DFT results

* LuBa$_{2}$Cu$_{3}$O$_{6}$ (P4/mmm, #123), +0.8% [001] uniaxial strain: r2SCAN average volume per atom 14.7 Å3/atom; vs observed: unstrained LuBa2Cu3O6 (P4/mmm): volume = 14.55 Å³/atom (diffraction)
* Hf$_{2}$ZrCN$_{2}$ (C2/m, #12), Immm atomic arrangement: PET-OMAD-S (machine-learned potential) average volume per atom 11.8 Å3/atom
* Ti$_{2}$V$_{2}$Si$_{3}$Ge (Pm, #6), +1.2% [100] uniaxial strain: r2SCAN average volume per atom 14.3 Å3/atom
* Ba$_{2}$Bi$_{2}$O$_{5}$ (P2$_{1}$/c, #14), (001) biaxial strain, ε = +1.2%: CHGNet 0.3.0 (machine-learned potential) average volume per atom 20.8 Å3/atom
* Sn$_{2}$NF (Pmn2$_{1}$, #31): rev-vdW-DF2 average volume per atom 18.9 Å3/atom
* L10 TiGa: PET-MAD-S 1.6 (machine-learned potential) average volume per atom 15.5 Å3/atom
* GaAlAs$_{2}$ (P3m1, #156): MACE-MPA-0+D3(BJ) (machine-learned potential) average volume per atom 23.0 Å3/atom
* Mn$_{2}$Fe$_{2}$Co$_{10}$NiPd (I4/mmm, #139), (001) biaxial strain, ε = -2%: PBEsol average volume per atom 10.6 Å3/atom